Simulation summary

B2 RhAl [Pm-3m] by vdW-DF-cx → atomic volume 13.4 A^3/atom
BaFeO$_3$ [#221], -2.25% biaxial strain parallel to (001) by hybrid DFT (HSE06) → atomic volume 11.9 A^3/atom [measured: unstrained BaFeO3 (R3m): volume 13.08 Å³/atom (293 K, diffraction)]
Nb4S3Se5 [P3m1], -2.4% uniaxial strain along [1-100] by r2SCAN+D3(BJ) → atomic volume 21.0 A^3/atom
B$_2$PAs [#115] by DFT-PBEsol → atomic volume 12.6 A^3/atom
Ca$_2$SiSe$_2$S$_2$ [#9] by DFT (r2SCAN) → atomic volume 24.6 A^3/atom
NbVBr$_6$ [#139] by DFT (r2SCAN) → atomic volume 34.9 A^3/atom
arsenopyrite-type FeAsTe by DFT (r2SCAN) → atomic volume 17.9 A^3/atom
Ti$_6$PtPd [#200] by r2SCAN+SOC → atomic volume 15.9 A^3/atom
Ba$_2$CdBi$_2$ [#36] by DFT (r2SCAN) → atomic volume 40.3 A^3/atom
ErAuCu$_4$ [#216], +2.4% biaxial strain parallel to (001) by CHGNet 0.3.0 (machine-learned potential) → atomic volume 15.1 A^3/atom
YRuIn$_5$ [#123] by DFT (r2SCAN) → atomic volume 22.9 A^3/atom
KAg$_3$ZrSe$_4$ [#215], [110] axis strained uniaxially by +1.6% by DFT (r2SCAN) → atomic volume 30.3 A^3/atom
La$_2$AlSi [#26] by vdW-DF3-opt2 → atomic volume 26.9 A^3/atom
Sc$_5$GaN$_6$ [#8] by PET-OMAD-S (machine-learned potential) → atomic volume 13.7 A^3/atom
Ag2ZnGa2 [P-3m1] by r2SCAN+D3(BJ)-ATM+SOC → atomic volume 17.6 A^3/atom
Sc$_2$N [#186] by DFT-PBEsol → atomic volume 15.7 A^3/atom